Calculated properties

ordered Sn0.5Ge0.5 (space group Pmma), at 6 GPa
functional: PBEsol
remark: doubtful
density of states within about 0.2 eV of the Fermi level: 0.067 states/eV per atom

La2ScTiO6 (space group P4/mmm), at 3 GPa
functional: PBE
density of states within about 0.2 eV of the Fermi level: 0.482 states/eV per atom
spin polarisation near the Fermi level: 15.46 %

MoSi3C4 (space group P3m1)
functional: PBEsol
remark: without LO-TO splitting
highest zone-center phonon frequency: 820 cm⁻¹

ordered SnS1.25Se0.75 (space group Cm), -1.5% biaxial strain in the (001) plane
functional: PBE0@PBE
calculated smallest direct gap: 1.865 eV
measured: unstrained SnS1.25Se0.75 (alloy, P-3m1): optical gap = 1.71 eV (300 K, piezoreflectance)

Al2GaInSbAs3 (space group Pm), at 1 GPa
functional: PBEsol
volume: 25 Å³ per atom

Sc4CdTe7 (space group P-3m1)
functional: PBE
remark: doubtful: it includes the strain energy of another functional's geometry
formation energy: -1.0 eV per atom

zinc-blende CdSe (space group F-43m)
functional: SevenNet-l3i5 (machine-learned potential)
bulk modulus: 45 GPa
measured: CdSe (wurtzite, P63mc): bulk modulus = 53.7 GPa

Au2Pb (space group Fd-3m), +2% biaxial strain in the (001) plane
functional: PBEsol
volume: 21 Å³ per atom
measured: unstrained Au2Pb (Fd-3m): volume = 20.75 Å³/atom (diffraction)

PtIrCoRuSi8 (space group Pmm2), +1.2% biaxial strain in the (001) plane
functional: PBEsol
lattice constant a: 3.901 Å
lattice constant b: 6.003 Å
lattice constant c: 7.492 Å
density: 7.307 g/cm³
mean distance to the nearest neighbour: 2.365 Å
shortest distance from Pt to its first shell of neighbours: 2.493 Å

WNb (space group Pm-3m), on the lattice of WMo
functional: PBEsol
remark: without LO-TO splitting
highest zone-center phonon frequency: 261 cm⁻¹

SrSiSb (space group R3)
functional: PBEsol
volume: 29 Å³ per atom

ordered GeS1.5Se0.5, 2D sheet
functional: PBE
remark: doubtful: the gap is so narrow that the bands may be inverted
hole mass (harmonic mean over directions): 0.352 m_e

fluorite-type platinum dialuminide (space group Fm-3m), +2% biaxial strain in the (001) plane, other dimensions held
functional: PBEsol
mean distance to the nearest neighbour: 2.587 Å
shortest distance from Pt to its first shell of neighbours: 2.587 Å
longest distance from Pt to its first shell of neighbours: 2.587 Å

Ru3Pt (space group Imm2), +2.25% biaxial strain in the (001) plane
functional: r2SCAN
volume: 14 Å³ per atom

TaSSe (space group P-6m2)
functional: r2SCAN
remark: doubtful: it includes the strain energy of another functional's geometry
energy relative to the P63mc order: 4.290 meV/atom

zinc-blende cadmium(II) sulfide
functional: PET-OMat-S (machine-learned potential)
shear modulus (Hill average): 18.35 GPa
Young's modulus (Hill average): 49.39 GPa
elastic constant C11: 67.62 GPa
elastic constant C12: 46.48 GPa
elastic constant C44: 26.53 GPa
Poisson's ratio (Hill average): 0.346
measured: CdS (P63mc): Poisson's ratio = 0.364 (isotropic average of measured elastic constants); CdS (hexagonal, P63mc): shear modulus = 15 GPa (293 K, polycrystal average from single-crystal data), Young's modulus = 42 GPa (polycrystal, 293 K)

PbSn (space group Fm-3m)
functional: PBE
formation energy: 0.2 eV per atom

copper(I) tetrathiophosphate (Cu3PS4) (space group Pm)
functional: PBEsol
volume: 17 Å³ per atom
measured: Cu3PS4 (Pmn21): volume = 17.52 Å³/atom (diffraction)

ordered Sc0.375Al0.625N (space group Cm), on the lattice of Ga3Al5N8
functional: PBE
calculated band gap: 3.2 eV

Ag3Ni (space group Pmm2)
functional: EAM (force field)
lowest optical phonon at the zone centre (negative if imaginary): 76.59 cm⁻¹

ordered Mg0.75Zn0.25O (space group Pm-3m), +1% uniaxial strain along [110], other dimensions held
functional: PBE
remark: without LO-TO splitting
highest zone-center phonon frequency: 504 cm⁻¹

TaSiC2 (space group P3m1), P3m1 order with 38% unlike pairs
functional: PBE
remark: doubtful: it includes the strain energy of another functional's geometry
energy relative to the P63mc order: -43.33 meV/atom

CoNiO2 (space group R-3m), +1.5% biaxial strain in the (0001) plane
functional: rigid-ion Morse (force field)
volume: 14 Å³ per atom

Fe4Tb5Sb4 (space group R3m)
functional: PBE
formation energy: -0.3 eV per atom

ordered PbS0.8Se0.2 (space group R-3m), -0.8% uniaxial strain along [1-100]
functional: MACE-MPA-0 (machine-learned potential)
energy relative to the unstrained cell: 0.272 meV/atom
uniaxial stress, positive in tension: -0.388 GPa

YMg4Ca (space group P-6m2), +1.6% biaxial strain in the (0001) plane
functional: PBEsol
strain normal to the (0001) plane: -0.931 %

ZrWTe4 (space group P21/m)
functional: PBE+D3(BJ)
density of states within about 0.4 eV of the Fermi level: 0.393 states/eV per atom

ScMg2Se3F (space group P-6m2), -3% biaxial strain in the (0001) plane
functional: HSE06
calculated band gap: 2.3 eV

Mn2NdSr3O8 (space group Amm2)
functional: PBE+U
volume: 14 Å³ per atom

CuFeSeTe (space group Pmm2)
functional: rev-vdW-DF2
lattice constant a: 3.883 Å
lattice constant b: 3.885 Å
lattice constant c: 5.707 Å
density: 6.287 g/cm³
mean distance to the nearest neighbour: 2.460 Å
shortest distance from Se to its first shell of neighbours: 2.417 Å

Hf3Mo2CrN6 (space group P3m1), -1% uniaxial strain along [11-20]
functional: PBEsol
remark: not the ground state
volume: 10 Å³ per atom

cubic lead titanium oxide, started as Pmmm
functional: HSE06
calculated smallest direct gap: 2.692 eV